compound & space group & case & method & remark & volume [Å³/atom] & experiment \\
\hline
SnHfO$_4$ & P2/c, no. 13 & - & PBEsol & - & 13.8 & - \\
tetragonal PbTiO3 & P4mm & - & HSE06 & doubtful: it relaxed to a cell whose proportions differ from the given one's by over 8% & 13.5 & volume 12.68 Å³/atom (298 K, diffraction) \\
Hg4SSeTe2 & Amm2 & - & PET-OMat-S (machine-learned potential) & - & 32.8 & - \\
CuAg$_2$Mo$_2$ & I4mm, no. 107 & at 8 gigapascals & HSE12s+SOC & - & 14.6 & - \\
Bi$_2$AsS & R-3m, no. 166 & - & PET-MAD-S 1.6 (machine-learned potential) & doubtful: it relaxed to a cell whose proportions differ from the given one's by over 8% & 26.4 & - \\
Ta3AlC2 & P63/mmc & - & r²SCAN & - & 13.2 & volume 13.32 Å³/atom (293 K, diffraction) \\
CdIrSr$_2$ & Cm, no. 8 & - & MACE-MPA-0 (machine-learned potential) & - & 36.4 & - \\
HgGeCl$_6$ & R-3, no. 148 & - & PBEsol & - & 23.3 & - \\
IrRu$_3$Sc$_4$ & Im-3m, no. 229 & - & PBEsol & - & 16.0 & - \\
AuHf$_3$ & Pm-3n, no. 223 & - & PBEsol & - & 19.6 & - \\
ZnPbSe$_2$ & Cm, no. 8 & - & r2SCAN+rVV10 & - & 28.5 & - \\
LiScBr4 & P2/m & - & rVV10 & - & 27.0 & - \\